Calculated properties

Y₂ScInN₄ (space group R-3m), ε_biax = +2% in the (10-10) plane by DFT (PBE) -> calculated smallest direct gap 1.435 eV
AlInPAs (space group R3m), ε_biax = +1.6% in the (11-20) plane by HSEsol -> calculated smallest direct gap 1.464 eV
MgHgF₄ (space group Cmmm), ε_biax = -1.6% in the (100) plane by HSE06@PBE -> calculated smallest direct gap 4.405 eV
LaTaO4 (space group I-4m2) by optB88-vdW -> calculated smallest direct gap 2.918 eV
Cu2ZnZrS4 (space group I-4) by HSE06 hybrid DFT -> calculated smallest direct gap 2.498 eV
thortveitite-type In₂Ge₂O₇, uniaxial strain ∥ [001]: -1.5% by HSE06@PBE -> calculated smallest direct gap 3.777 eV; vs lab value: unstrained In2Ge2O7 (C2/m): band gap = 4.43 eV
clinopyroxene MgGeO₃, pressurized to 1.5 GPa by rev-vdW-DF2 -> calculated smallest direct gap 2.553 eV; vs lab value: MgGeO3 (Pbca) at ambient pressure: optical gap = 5.68 eV (polycrystal, 295 K, diffuse reflectance)
Li₈GeO₆ (space group R-3), +1.6% equibiaxial strain in (0001), other strain components zero by HSE06 hybrid DFT -> calculated smallest direct gap 5.760 eV
zinc-blende GaAs (space group F-43m) by DFT (PBE) (remark: doubtful: the gap is so narrow that the bands may be crossed or inverted) -> calculated smallest direct gap 0.140 eV; vs lab value: band gap = 1.4 eV (cubic, 298 K)
SnSSe, two-dimensional structure, isotropic in-plane strain of +0.8% by HSE06 hybrid DFT -> calculated smallest direct gap 2.224 eV
W₂Mo₂S₃Te₅ (space group Pm), +1.5% [100] uniaxial strain, lateral dimensions fixed by HSE06@PBE -> calculated smallest direct gap 1.284 eV
Sc₂InAlN₄ (space group P4/mmm) by DFT (PBEsol) -> calculated smallest direct gap 0.765 eV
InGaO₃ (space group R3c), uniaxial strain ∥ [11-20]: -0.8% by HSE06@PBE -> calculated smallest direct gap 3.393 eV; vs lab value: unstrained InGaO3 (β-Ga2O3 type, C2/m): band gap = 3.3 eV (approximate)
RbAu (space group Pm-3m), ε_biax = -1.5% in the (001) plane by DFT (PBE) -> calculated smallest direct gap 1.722 eV
CdZrCSe (space group P3m1) by GW (G0W0 from PBE) -> calculated smallest direct gap 1.487 eV
rock-salt GaN by SCAN -> calculated smallest direct gap 3.126 eV; vs lab value: GaN (hexagonal, P63mc): band gap = 3.5 eV (0 K)